Crystal, Space group, Case, Method, Remark, Result, experiment
titanium nitride TiN, -, -, PET-MAD-S 1.6 (machine-learned potential), -, atomic volume 9.5 A^3/atom, volume 9.51 Å³/atom (diffraction)
hafnium tin platinum selenide Hf2SnPtSe8, P3m1, -, HSE06, -, theoretical smallest direct gap 1.682 eV, -
SrMg2PAs, P3m1, -, vdW-DF3-opt1, without LO-TO splitting, highest-frequency Γ mode without LO–TO splitting 294 cm⁻¹, -
InB3As4, R3m, P = 10 GPa, HSE12, -, electronic density of states near the Fermi level (within about 0.2 eV) 0.123 states/eV per atom, -
β-Ga2O3, -, (100)-plane biaxial strain: -1.2%, GFN1-xTB (tight binding), -, atomic volume 11.1 A^3/atom, "unstrained Ga2O3 (C2/m): volume 10.44 Å³/atom (273 K, diffraction)"
calcium silver arsenide Ca2AgAs, Fm-3m, -, PBEsol, -, formation energy -0.73 eV/atom, -
Ta-Mo-Ga compound TaMo2Ga, P4/mmm, -, PET-OMAD-S (machine-learned potential), -, Hill-averaged shear modulus GH 71.93 GPa; VRH Young's modulus 193.2 GPa; elastic constant C11 274.9 GPa; elastic constant C12 175.9 GPa; elastic constant C13 155.2 GPa; elastic constant C33 321.9 GPa, -
indium aluminum molybdenum oxide InAlMo2O8, P-3m1, -, vdW-DF2, doubtful, hole effective mass (harmonic mean over directions) 2.232 m₀, -